HSE06 gives Ba3ZnTiWO9 (P63mc) (remark: without LO-TO splitting) a top zone-centre optical mode of 851 cm⁻¹.
r2SCANh predicts that Sr<sub>15</sub>CdIn<sub>16</sub>O<sub>40</sub> (P1) has a formation energy per atom of -2.3 eV per atom.
r2SCAN, initial state alone gives Ba<sub>5</sub>V<sub>3</sub>O<sub>12</sub>F (P6<sub>3</sub>/m) (element: O) a mean initial-state O 1s core-level binding energy of 526.13 eV and a maximum O 1s BE difference between sites (initial-state estimate) of 0.08 eV.
r2SCAN+rVV10 gives a neutral bismuth vacancy in AuBi<sub>2</sub> (Pa-3) a total magnetic moment change ΔM upon vacancy formation of 0.00 Bohr magnetons.
r2SCAN+D4 predicts that AgCdBr<sub>3</sub> (P2<sub>1</sub>) has an atomic volume of 31 Å^3/atom.
r2SCAN+rVV10 predicts that zirconium tungstate (P-3m1) (remark: relaxed again to a c axis 7% shorter than its try's; without LO-TO splitting) has a top zone-centre optical mode of 1048 cm⁻¹. Experimentally, ZrW2O8 (P213) has a highest zone-centre phonon of 1030 cm⁻¹ (powder, 298 K, Raman).
HSE06 predicts that Ho<sub>2</sub>InSe (P4/nmm) (remark: 4f levels left out) has a calculated bandgap of 0.0 eV.
r2SCAN+rVV10 predicts that Zr2CuGe4 (Amm2) has a formation energy per atom of -0.4 eV per atom.
r2SCANh gives titanium(IV) carbonate (P2<sub>1</sub>/c) an atomic volume of 12 Å^3/atom.
r2SCAN+rVV10 gives NbTe5 (Cmcm) an atomic volume of 32 Å^3/atom.
r2SCAN+rVV10 gives the (111) surface of Na2MgBr2Cl2 (Pbam) a surface formation energy of 0.3 J/m^2.
r2SCAN gives Ba<sub>5</sub>YO<sub>6</sub> (C2/m) a magnetic moment per atom of 0.0 Bohr magnetons per atom.
r2SCAN+rVV10 predicts that HfZr3N2 (Amm2) has a formation energy per atom of -1.4 eV per atom.
r2SCAN gives BaRh<sub>2</sub>B<sub>2</sub> (I4/mmm) an atomic volume of 17 Å^3/atom. Measurements on BaRh2B2 (I4/mmm) find a volume of 17.24 Å³/atom (diffraction).
r2SCAN, harmonic gives Fe<sub>2</sub>Ni<sub>5</sub>Ga (P4/mmm) a lowest zone-center optical phonon frequency from r2SCAN (imaginary modes shown as negative) of 142 cm⁻¹, a r2SCAN wavenumber of the highest optical mode at Γ excluding the non-analytical term of 300 cm⁻¹, a lowest cell-doubling phonon frequency (r2SCAN, negative if imaginary) of 81 cm⁻¹, a softest unstable phonon frequency calculated with the r2SCAN functional (negative, or 0 if there is none) of 0 cm⁻¹, a highest frequency in the r²SCAN phonon dispersion of 309 cm⁻¹ and a first moment of the normalized r2SCAN phonon density of states of 197 cm⁻¹.
r2SCAN+rVV10 gives SiSeS (Ima2) a density of 2.91 g/cm3, a formation energy with respect to competing phases of 18 meV per atom and a cohesion energy of 4.13 eV per atom. In the lab, SiSeS (phase not stated) shows a density of 2.63 g/cm³ (orthorhombic, shock-synthesised).
the study of adsorption in HSE06+D4 (starting from r2SCAN's structures) predicts that the (10-10) surface of wurtzite LiBr (P63mc) has a ΔE<sub>ads</sub> of H (HSE06-D4) of 2.23 eV.
HSE06 gives LiTaO<sub>2</sub> (P6<sub>3</sub>/mmc) a calculated bandgap of 2.7 eV.
band alignment (HSE06, as a correction to r2SCAN+U+rVV10) gives a (121) slab of perovskite scandium chromite a HSE06 conduction band offset relative to GaAs for the most stable surface of 1.11 eV, a HSE06 valence band offset (hole barrier) from GaAs at the most stable surface of 1.79 eV and a minimum band offset relative to GaAs (HSE06) of 1.11 eV.
PBEsol predicts that a (10-10) slab of Ti<sub>2</sub>TlC MAX phase has a surface formation energy of 1.9 J/m^2.
HSE06 predicts that Ag3Ge5P6 (I-43m) has a calculated smallest direct gap of 0.94 eV, a density of 5.21 g/cm3 and a formation energy with respect to competing phases of -15 meV per atom. In the lab, it shows a band gap of 0.76 eV (single crystal, p-type).
optB88-vdW gives TaIrTe4 (Pmn21) a magnetic moment per atom of 0.0 Bohr magnetons per atom.
r2SCAN gives Cu<sub>16</sub>Zn<sub>7</sub>MnSn<sub>8</sub>S<sub>32</sub> (I-4) a formation energy per atom of -0.6 eV per atom.
r2SCAN gives a (0001) slab of La<sub>5</sub>Si<sub>3</sub>O<sub>13</sub> (P6<sub>3</sub>/m) (remark: with the H2O split) a H<sub>2</sub>O adsorption energy (ΔE<sub>ads</sub>) at a cationic metal or metalloid center of -0.87 eV.